| crystal | space group | case | theory | remark | result | measured |
|---|---|---|---|---|---|---|
| ScTlGeF6 | P312 | - | DFT-HSE06 | - | calculated band gap 5.52 eV | - |
| YAu5 | P6/mmm | - | DFT-r2SCAN | - | energy of formation -0.40 eV/atom | - |
| SrSbAs | P3m1 | - | DFT-PBEsol | - | calculated band gap 0.00 eV | - |
| AlVO₄ | P2/c | - | DFT-r2SCAN | - | lowest optical phonon at the zone centre (negative if imaginary) 127.2 cm⁻¹; mean electronic relative permittivity 6.269; long-wavelength refractive index (mean over directions) 2.504 | - |
| LaIrSn₃ | I4mm | - | DFT-PBEsol | - | density of states within about 0.2 eV of the Fermi level 0.349 states/eV per atom; shear modulus (Hill average) 26.02 GPa; Young's modulus (Hill average) 71.15 GPa; elastic constant C11 146.8 GPa; elastic constant C12 50.78 GPa; elastic constant C13 67.66 GPa | - |
| Ge3Si11 | I-4m2 | - | DFT-HSE06 | - | calculated smallest direct gap 1.048 eV; hole mass (harmonic mean over directions) 0.208 m_e | - |
| ZrNbAl₄ | P6/mmm | - | DFT-PBEsol | - | volume 16.8 Å³/atom | - |
| Ti₂VC₂N | C2/m | - | DFT-PBEsol | doubtful: it relaxed to a cell whose proportions differ from the given one's by over 8% | density of states within about 0.4 eV of the Fermi level 0.402 states/eV per atom; highest zone-centre vibration of the computed cell 721.9 cm⁻¹; energy of mixing from Ti3C2N and V3C2N in the Immm structure 9.235 meV/atom | - |
| α-FeSi₂ | - | uniaxial strain ε = +2% along [001] | DFT-HSE06 | without LO-TO splitting | top optical phonon 544 cm-1 | - |
| WMnCoGa | I4/mmm | - | SG4 | - | calculated band gap 0.00 eV | - |
| Li₃Ti₃Ir₃SnSi₂ | Imm2 | (100) plane strained biaxially by +2.25%, remaining dimensions unchanged | DSH | - | calculated band gap 1.66 eV | - |
| KNa₂Hg₃SbP | R3m | in the KNa₂Au₃SbP lattice | DFT-PBEsol | without LO-TO splitting | top optical phonon 257 cm-1 | - |
| PtAuZn | I4mm | - | DFT-PBEsol | - | elastic constant C13 170.7 GPa; elastic constant C33 202.9 GPa; elastic constant C44 62.98 GPa; Drude plasma energy (mean over directions) 7.105 eV; Drude plasma energy (in the basal plane) 6.935 eV; Drude plasma energy (along c) 7.432 eV | - |
| SbInSe2 | R-3m | - | PET-OMAD-S (machine-learned potential) | - | shear modulus (Hill average) 18.21 GPa; Young's modulus (Hill average) 48.52 GPa; elastic constant C11 70.92 GPa; elastic constant C12 30.33 GPa; elastic constant C13 42.56 GPa; elastic constant C33 62.08 GPa | - |
| RbF₂ | I4/mmm | - | PET-OMat-S (machine-learned potential) | without LO-TO splitting | top optical phonon 429 cm-1 | - |
| B1 ZrC | - | - | DFT-PBEsol | - | lattice constant a 4.671 Å; density 6.728 g/cm³; mean distance to the nearest neighbour 2.336 Å; mean distance from Zr to its 6 nearest neighbours 2.336 Å | a = 4.696 Å (polycrystal, 97.3% dense, XRD with Si internal standard), density 6.66 g/cm³ (face-centred cubic, ceramic) |